DFT results

Formula, Symmetry, Case, Method, Remark, Result, experiment
cesium fluoride CsF3, R-3m, -, WC, doubtful, electron effective mass 1.89 mₑ, -
lanthanum ruthenium selenide La2RuSe, R-3m, -, DFT (LDA), -, cell volume per atom 26.0 Å^3/atom, -
magnesium cadmium zinc sulfide MgCdZn4S6, P3m1, -, DD-r²SCANH, -, calculated minimum vertical band gap 3.507 eV, -
ordered Mg0.25Cd0.25Hg0.25Zn0.25Te, Pm, -, HSE12, -, hole effective mass m_h* harmonically averaged over directions 0.259 mₑ; isotropic shear modulus μ (Hill approximation) 16.75 GPa; VRH-averaged elastic modulus E 44.35 GPa; ω_max(Γ) of the simulation cell 251.8 cm⁻¹; ΔE_mix vs. Pmm2 MgCd2ZnTe4 and Pmm2 MgHg2ZnTe4 0.361 meV per atom; Poisson's ratio (Voigt–Reuss–Hill average) 0.324, -
ZrTiAg intermetallic, I4mm, +2% uniaxial strain along [100], DFT-PBEsol, -, frequency of the lowest Γ-point optical mode (negative values denote imaginary frequencies) 125.8 cm⁻¹, -
SiS2, Ibam, -, PET-MAD-S 1.6 (machine-learned potential), without LO-TO splitting, highest optical phonon frequency at Γ 617 cm⁻¹, "SiS2 (bulk chain structure of edge-sharing tetrahedra, Ibam): highest zone-centre phonon 630 cm⁻¹ (Raman)"
cubic double perovskite Sr2AlTaO6, -, -, DFT-PBEsol, without LO-TO splitting, highest optical phonon frequency at Γ 859 cm⁻¹, -
CaGa2B2O7, R32, -, DFT-r2SCAN, -, electron effective mass 0.56 mₑ, -